[DFT (LDA)] Sn2Si3 (Cm), on the lattice of Ge2Si3: average DOS within approximately ±0.2 eV of the Fermi level = 0.092 states/eV per atom
[optPBE-vdW] AlMoV2 (Ama2): average DOS within approximately ±0.2 eV of the Fermi level = 1.349 states/eV per atom
[TM] Ti2ZrSSe5 (Cm): average DOS within approximately ±0.2 eV of the Fermi level = 0.151 states/eV per atom
[hybrid DFT (HSE06)] VScN2 (R-3m), lattice parameters set to ScTiN2 values: average DOS within approximately ±0.2 eV of the Fermi level = 0.340 states/eV per atom, mean Fermi speed = 4.403 10⁵ m/s
[DFT (LDA)] RhSc2Mg3 (P4/mmm) (remark: doubtful): average DOS within approximately ±0.2 eV of the Fermi level = 0.534 states/eV per atom
[HSE12s] Al4CuPtRh2 (C222): average DOS within approximately ±0.2 eV of the Fermi level = 0.236 states/eV per atom
[DFT (PBEsol)] MnP-type platinum monogermanide, biaxial ε∥ = -3%, (001) plane: average DOS within approximately ±0.2 eV of the Fermi level = 0.294 states/eV per atom, strain energy per atom = 22.93 meV atom⁻¹, average in-plane stress (tensile positive) = -7.454 GPa
[BLYP] GaZn2Pt2 (P-3m1) (remark: doubtful: it relaxed to a cell whose proportions differ from the given one's by over 8%): average DOS within approximately ±0.2 eV of the Fermi level = 0.364 states/eV per atom
[r²SCAN+SOC] GaV4CdC2 (P-6m2): average DOS within approximately ±0.2 eV of the Fermi level = 0.489 states/eV per atom
[HSE03] SnFeMn2 (F-43m): average DOS within approximately ±0.2 eV of the Fermi level = 0.523 states/eV per atom, spin polarisation in the vicinity of the Fermi level = -67.29 %, maximum atom-resolved spin moment = 4.266 μB
[AM05] CoNiO2 (R-3m), lattice parameters set to PtCoO2 values: average DOS within approximately ±0.2 eV of the Fermi level = 0.853 states/eV per atom, mean Fermi speed = 1.548 10⁵ m/s, maximum atom-resolved spin moment = 0.000 μB
[r²SCAN-L] tungsten monosulfide (P-6m2): average DOS within approximately ±0.2 eV of the Fermi level = 0.894 states/eV per atom, mean Fermi speed = 5.491 10⁵ m/s
[DFT (LDA)] Bi2InBaLi (I-4m2): average DOS within approximately ±0.2 eV of the Fermi level = 0.080 states/eV per atom
[hybrid DFT (HSE06)] Ta2W5 (R-3m): average DOS within approximately ±0.2 eV of the Fermi level = 0.308 states/eV per atom
[DFT (LDA)] Pt2BaAs (I-42d), pressure: 1.5 GPa: average DOS within approximately ±0.2 eV of the Fermi level = 0.317 states/eV per atom
[hybrid DFT (HSE06)] L11 NiCu (R-3m): average DOS within approximately ±0.2 eV of the Fermi level = 0.150 states/eV per atom, spin polarisation in the vicinity of the Fermi level = 43.93 %, maximum atom-resolved spin moment = 1.143 μB
[DFT (PBEsol)] Pt2Al3 (I4/mmm): average DOS within approximately ±0.2 eV of the Fermi level = 0.245 states/eV per atom, unscreened plasma energy averaged over polarisation directions = 6.393 eV, ab-plane unscreened plasma frequency = 7.507 eV, Drude ħω_p (c-axis component) = 3.145 eV, directionally averaged resistivity–mean free path product = 12.73 10⁻¹⁶ Ω m², ab-plane ρ × λ = 9.195 10⁻¹⁶ Ω m²
[DFT (r2SCAN)] PdTaGeSi (Pmn21): average DOS within approximately ±0.2 eV of the Fermi level = 0.520 states/eV per atom, G_Hill = 49.07 GPa, E_Hill = 133.2 GPa, νH = 0.357, longitudinal sound velocity vl (polycrystalline) = 4.689 km s⁻¹, polycrystalline transverse sound velocity = 2.210 km s⁻¹
[AM05] AgCa (Cmcm): average DOS within approximately ±0.2 eV of the Fermi level = 0.586 states/eV per atom, mean Fermi speed = 5.594 10⁵ m/s
[PBEsol+SOC] Sn2Si2Ge (R3m), -1.6% uniaxial strain along [0001]: average DOS within approximately ±0.2 eV of the Fermi level = 0.049 states/eV per atom
[r²SCAN+SOC] Pt2Ti3Si (P4/mmm): average DOS within approximately ±0.2 eV of the Fermi level = 0.870 states/eV per atom
[DFT (PBEsol)] NbSi (P213): average DOS within approximately ±0.2 eV of the Fermi level = 0.512 states/eV per atom
[SCAN] HfTa2B6 (P6/mmm): average DOS within approximately ±0.2 eV of the Fermi level = 0.248 states/eV per atom
[hybrid DFT (HSE06)] VNbP (P-62m): average DOS within approximately ±0.2 eV of the Fermi level = 0.332 states/eV per atom
[DFT (r2SCAN)] Zr5TiSn2 (I4/mmm): average DOS within approximately ±0.2 eV of the Fermi level = 1.113 states/eV per atom
[HISS] RhCr2 (Fd-3m): average DOS within approximately ±0.2 eV of the Fermi level = 0.390 states/eV per atom, G_Hill = 152.9 GPa, E_Hill = 392.8 GPa, C11 = 450.9 GPa, C12 = 230.3 GPa, C44 = 190.3 GPa
[optB88-vdW] Sc2S (P4/nmm): average DOS within approximately ±0.2 eV of the Fermi level = 0.799 states/eV per atom
[rVV10] FeC2N2S2 (C2/m), [100] axis strained by +1.5%, remaining dimensions unchanged (remark: not the ground state): average DOS within approximately ±0.2 eV of the Fermi level = 0.399 states/eV per atom, spin polarisation in the vicinity of the Fermi level = -95.08 %, maximum atom-resolved spin moment = 3.247 μB, strain energy per atom = 1.336 meV atom⁻¹, uniaxial stress σ (positive in tension) = 1.744 GPa [observed: unstrained FeC2N2S2 (C2/m): ordered moment 4.95 μB (for Fe, 10 K, neutron powder diffraction)]
[DFT (PBEsol)] nickel monosilicide (P63/mmc): average DOS within approximately ±0.2 eV of the Fermi level = 0.420 states/eV per atom, mean Fermi speed = 7.366 10⁵ m/s
[hybrid DFT (HSE06)] InZnY2 (Fm-3m): average DOS within approximately ±0.2 eV of the Fermi level = 0.517 states/eV per atom, mean Fermi speed = 4.644 10⁵ m/s
[AM05] La3SnO (Pm-3m), -1.6% biaxial strain in the (001) plane: average DOS within approximately ±0.2 eV of the Fermi level = 0.945 states/eV per atom, strain energy per atom = 6.796 meV atom⁻¹, average in-plane stress (tensile positive) = -2.734 GPa
[MS1] MgPtCu4 (F-43m): average DOS within approximately ±0.2 eV of the Fermi level = 0.362 states/eV per atom